crystal; symmetry; system; functional; remark; result; experiment
SrCaZn2Cl8; I-4; -; HSE06 hybrid DFT; -; "calculated smallest direct gap 5.963 eV; median energy of the optical transitions 10.85 eV"; -
La4Tl2O; I4/mmm; -; GGA-PBEsol; -; lowest optical phonon at the zone centre (negative if imaginary) 45.35 cm⁻¹; -
Ca2ScNbO6; Fm-3m; -; SevenNet-0 (machine-learned potential); -; lowest optical phonon at the zone centre (negative if imaginary) -234.4 cm⁻¹; -
CoAgSb6; R-3; -; GGA-PBEsol; without LO-TO splitting; highest zone-center phonon 229 cm-1; -
CdHgZn2S4; Fmm2; -; GGA-PBEsol; -; volume 22.0 Å³/atom; -
Pb2FeTaO6; Pmm2; -1% uniaxial strain along [001]; HSE12s; not the ground state; largest spin moment on one atom 4.333 μB; unstrained Pb2FeTaO6 (alloy, R3m): ordered moment = 3.08 μB (for Fe, 10 K, neutron powder diffraction)
Ti2Au2AlGa; P-4m2; -; HSE06 hybrid DFT; -; "calculated smallest direct gap 1.055 eV; shear modulus (Hill average) 58.73 GPa; Young's modulus (Hill average) 153.7 GPa; elastic constant C11 225.6 GPa; elastic constant C12 67.53 GPa; elastic constant C13 108.7 GPa"; -
Pt4In3Tl; Fmmm; -; r2SCAN meta-GGA; without LO-TO splitting; highest zone-center phonon 170 cm-1; -
TiMo4; C2/m; ε_biax = +1% in the (010) plane; r2SCAN meta-GGA; -; volume 15.8 Å³/atom; -
Pd3Sn7; Im-3m; -; PET-OMat-S (machine-learned potential); -; "shear modulus (Hill average) 8.85 GPa; Young's modulus (Hill average) 25.51 GPa; elastic constant C11 85.63 GPa; elastic constant C12 64.36 GPa; elastic constant C44 7.83 GPa; Poisson's ratio (Hill average) 0.441"; -
IrGa4Al; I4/mcm; ε_biax = -1.2% in the (001) plane; r²SCAN+rVV10; -; "energy relative to the unstrained cell 2.507 meV/atom; mean in-plane stress, positive in tension -2.075 GPa"; -
TiAl3-type Pd3In; I4/mmm; -3% biaxial strain in the (001) plane; GGA-PBEsol; -; "density of states within about 0.2 eV of the Fermi level 0.549 states/eV per atom; mean Fermi velocity 5.372 10⁵ m/s; energy relative to the unstrained cell 12.26 meV/atom; mean in-plane stress, positive in tension -3.906 GPa"; -